ordered Ta0.5Nb0.5W (space group Fm-3m); LAK; volume 17.5 Å³/atom
zinc hexafluorozirconate (space group R-3); DFT-PBEsol; volume 16.0 Å³/atom
Zr4S5Se3 (space group Pm); r²SCAN+rVV10; volume 24.0 Å³/atom
ordered Mg0.5Zn0.5O (space group P-4m2), P = 20 GPa; DFT-PBEsol; volume 9.7 Å³/atom
Al2 Ga1 N3 (space group I-4m2), P = 6 GPa; DFT (LDA); volume 10.4 Å³/atom
Ag1 Se1 Tl1 (space group P4/nmm); DFT (r2SCAN); volume 25.8 Å³/atom [experiment: Ag1 Se1 Tl1 (Pnma): volume = 25.11 Å³/atom (diffraction)]
CaLaAuNi (space group Amm2); DFT-PBEsol; volume 23.7 Å³/atom
Sn1 Ta3 (space group Cmcm); MS-B86bl; volume 18.5 Å³/atom [experiment: Sn1 Ta3 (Pm-3n): volume = 18.36 Å³/atom (diffraction)]